rhombohedral TlFeC$_{2}$O$_{6}$ [No. 148] by r²SCAN => formation energy -1.43 eV atom⁻¹
monoclinic Li$_{2}$B$_{2}$O$_{3}$F$_{2}$ [No. 4] by r²SCAN => formation energy -2.75 eV atom⁻¹
rhombohedral LuTlSe$_{2}$ [No. 166] by r2SCAN+rVV10 => formation energy -1.54 eV atom⁻¹
orthorhombic InCo$_{2}$LuO$_{6}$ [No. 26] by r²SCAN => formation energy -2.05 eV atom⁻¹
tetragonal Hf$_{2}$BaRaO$_{6}$ [No. 123] by HSE => formation energy -3.41 eV atom⁻¹
orthorhombic NaCsSe$_{3}$ [No. 36], spin polarization neglected by r2SCAN+rVV10 => formation energy -0.89 eV atom⁻¹
rhombohedral Bi$_{3}$Zn$_{4}$Na [No. 166] by GGA-PBE => formation energy 0.01 eV atom⁻¹
rhombohedral FeGdF$_{6}$ [No. 148] by r2SCAN+U => formation energy -3.46 eV atom⁻¹
trigonal Be$_{2}$LiCsAs$_{2}$ [No. 164] by r²SCAN => formation energy -0.50 eV atom⁻¹
orthorhombic MnCoCa$_{2}$O$_{5}$ [No. 62] by r2SCAN+U => formation energy -2.40 eV atom⁻¹
trigonal Ti$_{3}$Zr$_{2}$Sb$_{4}$Te [No. 164] by r²SCAN => formation energy -0.68 eV atom⁻¹
trigonal Be$_{2}$LiK$_{3}$F$_{8}$ [No. 164] by r²SCAN => formation energy -3.33 eV atom⁻¹
cubic lead(II) oxide [No. 198] by r²SCAN => formation energy -1.19 eV atom⁻¹; vs lab value: PbO (litharge, P4/nmm): formation enthalpy = -217.3 kJ/mol (298 K)
tetragonal Fe$_{2}$SrSe$_{4}$ [No. 97] by r2SCAN+rVV10 => formation energy -0.95 eV atom⁻¹
BaClF [P213] by r2SCAN0 => formation energy -3.62 eV atom⁻¹
Lu4Y2O9 [C2/m] by r2SCAN+rVV10 => formation energy -3.90 eV atom⁻¹
Eu2Lu4Zn3Al3 [I4/mmm] by GGA-PBE => formation energy -0.33 eV atom⁻¹
monoclinic BiTlO$_{2}$ [No. 11] by r²SCAN => formation energy -1.07 eV atom⁻¹
cubic TcNiBa$_{2}$O$_{6}$ [No. 225] by HSE => formation energy -2.09 eV atom⁻¹
orthorhombic beta-lithium aluminate by GGA-PBE => formation energy -2.72 eV atom⁻¹; vs lab value: LiAlO2 (P41212): formation enthalpy = -1190 kJ/mol (298 K, Kubaschewski's thermochemical tables)
hexagonal TiLa$_{3}$P$_{5}$ [No. 193] by r²SCAN => formation energy -1.44 eV atom⁻¹
orthorhombic potassium tetrachloromanganate(II) [No. 24] by r2SCAN+U => formation energy -1.87 eV atom⁻¹
rhombohedral Ga$_{2}$CuNi$_{5}$ [No. 166] by r²SCAN => formation energy -0.23 eV atom⁻¹
rhombohedral Tl$_{3}$SeF [No. 161] by r²SCAN => formation energy -0.95 eV atom⁻¹